Simulation summary

- GeSiS3 [P21/c]: r2SCAN volume 24.6 Å³ per atom
- RuNbO4 [C2/m], NSP calculation: r2SCAN density 6.43 g/cm³, cohesive energy 6.04 eV/atom, states at Fermi level 0.563 per eV per atom
- NbSe [P63/mmc]: r2SCAN+rVV10 net magnetic moment 0.00 μB per atom
- Ag3GeP7 [P21/m]: r2SCAN bulk modulus 76 GPa
- Mg4Zn11BeS16 [I-42m]: r2SCAN density 3.48 g/cm³, energy above competing phases 25 meV/atom, cohesive energy 3.45 eV/atom
- Cd2SiS4 [I-42m]: r2SCAN net magnetic moment 0.00 μB per atom
- Zr2SeS2 [C2/m]: r2SCAN+rVV10 shear modulus 48 GPa, Young's modulus 121 GPa
- Sr2ScSbO6 [P21/c], (11-3) surface: r2SCAN surface energy 1.48 J/m²
- Sc2AlN [C2/c]: r2SCAN elongation of the equilibrium shape 1.23, flatness of the equilibrium shape 1.06, share of the equilibrium shape on its main form of face 34 %, mean surface energy of the equilibrium shape 1.499 J/m², formation energy of a 5 nm particle -1.048 eV per atom, sphericity of the equilibrium shape 0.93
- Sr2HgS3 [Fdd2]: r2SCAN bulk modulus 38 GPa
- BaGa(BO3)F2 [P63/m], Mg incorporated on the Ga sublattice: the study of a defect (r2SCAN, against HSE06's band edges, with one trapped carrier's self-interaction removed) defect's formation energy in mid-gap, under the growth that favours it 0.11 eV
- Ba2BiInS5 [Cmc21]: r2SCAN+rVV10 static dielectric constant 23.5
- Ag2MnGeTe4 [I-42m]: r2SCAN density 5.65 g/cm³, energy above competing phases 15 meV/atom, cohesive energy 2.95 eV/atom
- MoPd16Si15 [Cm]: r2SCAN (remark: the magnetic order is undecided) net magnetic moment 0.00 μB per atom
- wurtzite-stannite Cu2HgGeS4 [Pmn21], Cl at an interstitial site: the study of a defect (r2SCAN, against HSE06's band edges) defect's formation energy in mid-gap, under the growth that favours it 3.07 eV, interstitial's formation energy in mid-gap, from its element 1.65 eV
- Cu15AgAl4 [P4/mmm]: r2SCAN density 7.92 g/cm³, energy above competing phases 33 meV/atom, cohesive energy 3.91 eV/atom, states at Fermi level 0.32 per eV per atom
- cation-ordered orthorhombic ZnTiN2: r2SCAN calculated least direct gap 3.06 eV
- CuAu-type InGaAs2, (112)-oriented surface: the study of adsorption in HSE06 (starting from r2SCAN+rVV10's structures) adsorption energy of O by HSE06 1.15 eV, adsorption energy of S by HSE06 0.19 eV, adsorption energy of O less that of S by HSE06 0.95 eV
- Ti2IrB2 [Pnnm]: r2SCAN density 9.24 g/cm³, energy above competing phases 76 meV/atom, cohesive energy 6.73 eV/atom, states at Fermi level 0.42 per eV per atom
- CsNd2CuSe4 [Cmcm]: HSE06 (remark: 4f levels left out) calculated band gap 1.65 eV
- Zr5GaSn3 [P63/mcm], (10-10)-oriented surface: PBEsol work function 4.38 eV
- B2 YMg [Pm-3m]: r2SCAN+rVV10 volume 27.5 Å³ per atom [measured: volume 27.37 Å³/atom (diffraction)]
- Ca2CuAg [Amm2]: r2SCAN+rVV10 shear modulus 19 GPa, Young's modulus 48 GPa
- In4GeS3 [I4/mmm]: r2SCAN density 5.89 g/cm³, energy above competing phases 102 meV/atom, cohesive energy 3.22 eV/atom, states at Fermi level 0.24 per eV per atom
- Bi2Te3 [C2/m]: HSE06 calculated least direct gap 0.68 eV [measured: Bi2Te3 (R-3m): smallest direct gap 0.18 eV]
- CuIn2AsTe2 [I-4m2]: r2SCAN+rVV10 shear modulus 24 GPa, Young's modulus 62 GPa
- Ba2MgTeO6 [Fm-3m]: HSE06 calculated least direct gap 3.94 eV
- Y5CuTe4 [I4/m]: r2SCAN shear modulus 34 GPa, Young's modulus 86 GPa
- CaLa5Sn3 [P63/mcm]: r2SCAN net magnetic moment 0.38 μB per atom
- Ag2HgGeTeS3 [Cm]: r2SCAN density 5.93 g/cm³, energy above competing phases 37 meV/atom, cohesive energy 2.87 eV/atom
- PbCo15(CO3)16 [R-3]: r2SCAN+U net magnetic moment 0.04 μB per atom
- CrVMoO7 [P-1], face: (0 1 0), u: Cr 3: r2SCAN+U with 3 eV on Cr overpotential of oxygen evolution 0.54 V, free energy of the step from OH to O 1.61 eV, free energy of adsorbed OH 1.77 eV